Calculated properties

r2SCAN+U run on Mn3O2(BO3) in Pbam, no. 55 finished: atomic volume = 10.3 Å3/atom [observed: volume 9.74 Å³/atom (diffraction)]
DFT (r2SCAN) run on WAl5 in P6322 finished: atomic volume = 15.1 Å3/atom
r2SCAN+rVV10 run on Cs3Tb2Br9 in R-3c finished: atomic volume = 36.2 Å3/atom [observed: volume 36.05 Å³/atom (diffraction)]
r2SCAN+rVV10 run on Cs2CeI2Br4 in I4/mmm, no. 139 finished: atomic volume = 40.1 Å3/atom
DFT (r2SCAN) run on Sr2AlRuO6 (strontium aluminum ruthenium oxide) in Fm-3m, no. 225 finished: atomic volume = 11.4 Å3/atom
r2SCAN+U+rVV10 run on CsTiI3 (cesium titanium iodide) in C2/c, no. 15 finished: atomic volume = 39.8 Å3/atom
r2SCAN+U run on MgCoF4 in I41md finished: atomic volume = 11.3 Å3/atom
r2SCAN+rVV10 run on BaSrAg2P2 in P-3m1 finished: atomic volume = 24.3 Å3/atom
DFT (r2SCAN) run on UN2 in Fm-3m finished: atomic volume = 12.2 Å3/atom [observed: volume 12.40 Å³/atom (diffraction)]
DFT (r2SCAN) run on CuHfF6 (copper hafnium fluoride) in C2/m, no. 12 finished: atomic volume = 15.6 Å3/atom
DFT (r2SCAN) run on Ba2Sr(BO3)2 in C2/m, no. 12 finished: atomic volume = 14.7 Å3/atom
DFT (r2SCAN) run on K2ZnSi2O6 in C2221, no. 20 finished: atomic volume = 14.2 Å3/atom [observed: volume 14.29 Å³/atom (293 K, diffraction)]
DFT (r2SCAN) run on Ti6O (titanium oxide) in P-31m, no. 162 finished: atomic volume = 15.2 Å3/atom [observed: volume 15.43 Å³/atom (diffraction)]
DFT (r2SCAN) run on Ba4ZrTi3O12 in I4mm finished: atomic volume = 13.4 Å3/atom
r2SCAN+U+rVV10 run on caesium nickel bromide in P63/mmc, no. 194 finished: atomic volume = 29.9 Å3/atom [observed: volume 29.66 Å³/atom (100 K, diffraction)]
DFT (r2SCAN) run on GaAlS3 (gallium aluminum sulfide) in Cc, no. 9 finished: atomic volume = 22.0 Å3/atom
DFT (r2SCAN) run on double perovskite Sr2NdBiO6 finished: atomic volume = 15.6 Å3/atom [observed: volume 15.40 Å³/atom (diffraction)]
r2SCAN+rVV10 run on TlGdS2 (thallium gadolinium sulfide) in R-3m, no. 166 finished: atomic volume = 26.3 Å3/atom
DFT (r2SCAN) run on CdPt3O6 in Cmmm finished: atomic volume = 11.7 Å3/atom
r2SCAN+U run on CaNi2TeO6 in R3 finished: atomic volume = 11.5 Å3/atom
DFT (r2SCAN) run on Ag2ZnO4 (silver zinc oxide) in I41/a, no. 88 finished: atomic volume = 11.6 Å3/atom
r2SCAN+rVV10 run on BaCdSbF in P4/nmm, no. 129 finished: atomic volume = 25.5 Å3/atom [observed: volume 25.53 Å³/atom (200 K, diffraction)]
DFT (r2SCAN) run on Mg2CrN3 in Cmc21 finished: atomic volume = 11.7 Å3/atom
DFT (r2SCAN) run on AgCuAl2Se4 (silver copper aluminum selenide) in I-42m, no. 121 finished: atomic volume = 23.0 Å3/atom
DFT (r2SCAN) run on Na4ReO4N in I4, no. 79 finished: atomic volume = 12.5 Å3/atom
DFT (r2SCAN) run on Ba3Ti2O7 (barium titanium oxide) in I4/mmm, no. 139 finished: atomic volume = 14.3 Å3/atom
DFT (r2SCAN) run on Ti2ZnN MAX phase finished: atomic volume = 13.0 Å3/atom
DFT (r2SCAN) run on CaRh3B2 in P6/mmm finished: atomic volume = 13.0 Å3/atom [observed: volume 12.98 Å³/atom (diffraction)]
DFT (r2SCAN) run on YbRu2Ge2 in I4/mmm finished: atomic volume = 17.7 Å3/atom
DFT (r2SCAN) run on IrP3O9 in P-1, no. 2 finished: atomic volume = 13.9 Å3/atom
r2SCAN+rVV10 run on NaI in Fm-3m finished: atomic volume = 32.7 Å3/atom [observed: volume 33.90 Å³/atom (diffraction)]
r2SCAN+rVV10 run on rhombohedral diantimony triselenide finished: atomic volume = 27.2 Å3/atom [observed: Sb2Se3 (Pnma): volume 27.09 Å³/atom (diffraction)]